Simulation summary

compound	space group	functional	result	expt.
BaMg2Sb2	P-3m1, #164	r²SCAN	volume 33 Å³/atom	volume 31.92 Å³/atom (diffraction)
CaGaBr3	R-3c, #167	HSE	theoretical energy gap 4.2 eV	-
NaFe4As12	Im-3, #204	r²SCAN	formation energy from the elements -0.2 eV per atom	-
NiO	Cmcm	r²SCAN+U	volumetric mass density 5.83 g/cc	NiO (Fm-3m): density 6.72 g/cm³ (298 K)
Cr2Al	P-3m1, #164	r²SCAN+rVV10	total magnetic moment per atom 0.0 μB/atom	-
WFeBi2	P3m1	r²SCAN+rVV10	formation energy from the elements 0.1 eV per atom	-
Au2SbI	C2/m, #12	r²SCAN+rVV10	volumetric mass density 9.60 g/cc; formation energy ΔE_cp relative to the most competing phases 55 meV per atom; cohesive energy 3.05 eV per atom; N(E_F) 0.18 per eV per atom	-
Ag3InHfO5	C2/m, #12	r²SCAN	volume 15 Å³/atom	-
Pr2IrPt3	R-3m	r²SCAN	volumetric mass density 15.11 g/cc; formation energy ΔE_cp relative to the most competing phases 20 meV per atom; N(E_F) 0.79 per eV per atom	-
ZrTi5C6	C2/m, #12	r²SCAN	rigidity modulus 183 GPa; elastic modulus 442 GPa	-
Fe2CoSb3	P63/mmc, #194	r²SCAN	maximum local moment m_max 2.61 μB; saturation magnetisation μ_0M_s 0.00 T; unsigned degree of spin polarisation at E_F 0.00 %; energy by which FM order is favored over the best competing order -40 meV per magnetic atom	-
Mn4GaGe3	R3, #146	r²SCAN	total magnetic moment per atom 0.0 μB/atom	-
HfFeSi3	Cmmm, #65	r²SCAN	volume 14 Å³/atom	-
β-PdH	-	r²SCAN	rigidity modulus 38 GPa; elastic modulus 107 GPa	-
As2Te3	P21/c, #14	r²SCAN+D4	volume 31 Å³/atom	As2Te3 (C2/m): volume 28.47 Å³/atom (diffraction)
LaMnAlO4	P21/c	r²SCAN+U	formation energy from the elements -3.1 eV per atom	-